monoclinic PdPt₄ (space group C2/m) was studied in SevenNet-l3i5 (machine-learned potential), where its K0 equals 234 GPa.
In the lab, unstrained Cs2UO2Cl4 (C2/m) shows a highest zone-centre phonon of 922 cm⁻¹ (infrared spectroscopy). monoclinic cesium uranyl chloride (Cs₂UO₂Cl₄) (space group C2/m) (under biaxial strain of +1.5% in the (001) plane) was studied in r²SCAN (remark: without LO-TO splitting), where its highest-frequency Γ mode without LO–TO splitting equals 911 1/cm.
tetragonal Sr₂Pd₃CuBi₄ (space group P4̄m2) was studied in r2SCAN+SOC (remark: doubtful: it includes the strain energy of another functional's geometry), where its formation enthalpy equals -0.51 eV/atom.
Within r²SCAN, orthorhombic Ca₂PtAu (space group Amm2) (+2.4% uniaxial deformation along [100], cell otherwise fixed) (remark: without LO-TO splitting) is found to have a highest-frequency Γ mode without LO–TO splitting of 202 1/cm.
Within GGA-PBEsol, rhombohedral LiRuC₂O₆ (space group R3̄) is found to have a volume per atom of 9.1 A^3/atom.
Within r2SCAN+rVV10, YGaI2Cl2 (space group P-1) is found to have a volume per atom of 35.0 A^3/atom.
Mg2Hf2Sc (space group I4/mmm) was studied in r²SCAN, where its formation enthalpy equals 0.07 eV/atom.
TiWO5 (space group Pmc21) was studied in GGA-PBEsol, where its softest optical mode frequency at q = 0 (negative if unstable) equals 26.95 1/cm.
Within HSE, tetragonal Rh₃Ni₃Ru₂Al₈ (space group P4/mmm) is found to have a DOS within ~0.4 eV of EF of 0.238 states/eV per atom.
orthorhombic BaAg₂ZnSb (space group Imm2) was studied in PET-MAD-S 1.6 (machine-learned potential), where its Voigt–Reuss–Hill shear modulus equals 18.04 GPa, its Hill Young's modulus EH equals 48.32 GPa, its νH equals 0.340, its longitudinal acoustic velocity (polycrystalline average) equals 3.216 km/s, its isotropic aggregate VS equals 1.585 km/s and its Debye temperature from elastic constants equals 181.2 K.
Within r²SCAN, CaMg2Ge2 (space group I4/mmm) (remark: without LO-TO splitting) is found to have a highest-frequency Γ mode without LO–TO splitting of 298 1/cm.
monoclinic Hg₂Be₃Se₃Te₂ (space group Cm) (+2% axial strain in the [010] direction) was studied in HSE, where its calculated Eg equals 1.44 eV.
Nb3Mo2Co (space group Cmmm) was studied in GGA-PBEsol, where its DOS within ~0.4 eV of EF equals 0.819 states/eV per atom, its spin polarisation near the Fermi level equals 4.29 % and its maximum local spin moment equals 0.835 Bohr magnetons.
triclinic C₁₃H₁₂Cl₂N₂OZn (space group P1̄) was studied in MS0 (remark: doubtful), where its me* equals 5.92 m_e.
In experiments on C16H6Cl2N4 (P21/c) at ambient pressure, the volume is 11.69 Å³/atom (296 K, diffraction). Within HSE06+D3(BJ), monoclinic C₁₆H₆Cl₂N₄ (space group P2₁/c) (at 6 GPa) is found to have a volume per atom of 9.0 A^3/atom.
Within vdW-DF-cx, Sr2SH2 (space group P-3m1) (+6.75% shear strain between [1-100] and [0001]) is found to have a strain energy per atom of 9.693 meV/atom and a shearing stress of 2.211 GPa.
Within PET-MAD-S 1.6 (machine-learned potential), tetragonal Ag₅Cu₃ (space group P4/mmm) is found to have a Voigt–Reuss–Hill shear modulus of 32.50 GPa, a Hill Young's modulus EH of 87.85 GPa, a C11 of 140.5 GPa, a C12 of 64.61 GPa, a C13 of 91.42 GPa and a C33 of 110.7 GPa.
Within r²SCAN, hexagonal Ti₄GeC₂Se (space group P6̄m2) is found to have a volume per atom of 13.4 A^3/atom.
Within PBEsol+DMFT, tetragonal AgCo₄ (space group I4/m) (under biaxial strain of -3% in the (001) plane) is found to have a maximum long-time d-shell magnetic moment in the paramagnetic phase of 0.959 Bohr magnetons, a maximum instantaneous local moment of a d shell of 1.650 Bohr magnetons and a ratio of the quasiparticle effective mass to the band mass of 2.701.
tetragonal SnZn₄Se₅ (space group I4/mmm) was studied in GAM, where its DOS within ~0.2 eV of EF equals 0.189 states/eV per atom.
Within BEEF-vdW, orthorhombic Pb₃Ni₂O₅ (space group Cmmm) is found to have a DOS within ~0.2 eV of EF of 0.505 states/eV per atom and a maximum local spin moment of 0.217 Bohr magnetons.
monoclinic Pb₄H₈N₂S₂ (space group C2/c) was studied in r2SCAN+rVV10, where its ⟨d⟩ from the Pb site to its 2 NNs equals 2.151 angstrom.
Within rev-vdW-DF2, monoclinic TaW₂ReS₈ (space group Cm) (+2% axial strain in the [001] direction) is found to have a DOS within ~0.4 eV of EF of 0.376 states/eV per atom, a strain energy per atom of 4.144 meV/atom and a σ (uniaxial, tension positive) of 3.690 GPa.
Within SevenNet-l3i5 (machine-learned potential), orthorhombic InAl₄P₄N (space group Imm2) is found to have a softest optical mode frequency at q = 0 (negative if unstable) of 80.46 1/cm.